{"compound": "Ba2Ni2Rh", "space_group": "P-3m1", "method": "r²SCAN", "net magnetization [μB/atom]": 0.00}
{"compound": "tetragonal Sn3Be8AgSi4As16", "space_group": "I-4", "method": "r²SCAN", "net magnetization [μB/atom]": 0.00}
{"compound": "TaPt4", "space_group": "I4/m", "method": "r²SCAN", "net magnetization [μB/atom]": 0.00}
{"compound": "monoclinic Zn16Se15Br", "space_group": "Cm", "method": "PBEsol", "net magnetization [μB/atom]": 0.00}
{"compound": "Pt5In2", "space_group": "Cccm", "method": "r²SCAN", "net magnetization [μB/atom]": 0.00}
{"compound": "scheelite-type MoEuO4", "method": "r²SCAN+U", "net magnetization [μB/atom]": 1.17}
{"compound": "Ti4O5", "space_group": "I4/m", "method": "r²SCAN+rVV10", "net magnetization [μB/atom]": 0.00}
{"compound": "SrBi2Se4", "space_group": "R-3m", "method": "r²SCAN+rVV10", "net magnetization [μB/atom]": 0.00}
{"compound": "LaCrSb3", "space_group": "Pbcm", "experimental value": "saturation moment per atom = 0.32 μB (orthorhombic Pbcm, single crystal, 2 K, magnetometry)", "method": "r²SCAN+rVV10", "net magnetization [μB/atom]": 0.00}
{"compound": "Tb2CBr2", "space_group": "R-3m", "method": "r²SCAN+D4", "remark": "4f moments left out", "net magnetization [μB/atom]": 0.00}
{"compound": "monoclinic Y2O4", "space_group": "C2/m", "method": "r²SCAN+rVV10", "net magnetization [μB/atom]": 0.00}
{"compound": "cubic Pd2ZrCa", "space_group": "Fm-3m", "method": "r²SCAN", "net magnetization [μB/atom]": 0.00}
{"compound": "Hf5Al3N", "space_group": "P63/mcm", "method": "r²SCAN", "net magnetization [μB/atom]": 0.00}
{"compound": "monoclinic SnZn11Mg12Se24", "space_group": "Pm", "method": "HSEsol", "net magnetization [μB/atom]": 0.00}
{"compound": "cubic Rb3SbSe3", "space_group": "P2_13", "method": "r²SCAN+rVV10", "net magnetization [μB/atom]": 0.00}
{"compound": "La3RuTl", "space_group": "P63/m", "method": "r²SCAN", "net magnetization [μB/atom]": 0.00}
{"compound": "orthorhombic Os17Zr54", "space_group": "Immm", "method": "r²SCAN", "net magnetization [μB/atom]": 0.00}
{"compound": "triclinic VBa4N4", "space_group": "P-1", "method": "r²SCAN", "net magnetization [μB/atom]": 0.00}
{"compound": "monoclinic Cr3RbO8", "space_group": "C2/m", "method": "r²SCAN+rVV10", "net magnetization [μB/atom]": 0.00}
{"compound": "orthorhombic Pt15MnSe16", "space_group": "Fmm2", "method": "r²SCAN", "net magnetization [μB/atom]": 0.00}
{"compound": "CrB-type MnB", "experimental value": "saturation moment per atom = 0.77 μB (10 K, vibrating-sample magnetometry)", "method": "r²SCAN", "net magnetization [μB/atom]": 1.04}
{"compound": "alpha'-Sr2SiO4", "space_group": "Pnma", "method": "r²SCAN", "net magnetization [μB/atom]": 0.00}
{"compound": "Tb2Ni2Sn", "space_group": "P4/mbm", "method": "r²SCAN", "remark": "4f moments left out", "net magnetization [μB/atom]": 0.00}
{"compound": "Mg2TiSn(SO4)6", "space_group": "R3", "method": "r²SCANh", "net magnetization [μB/atom]": 0.00}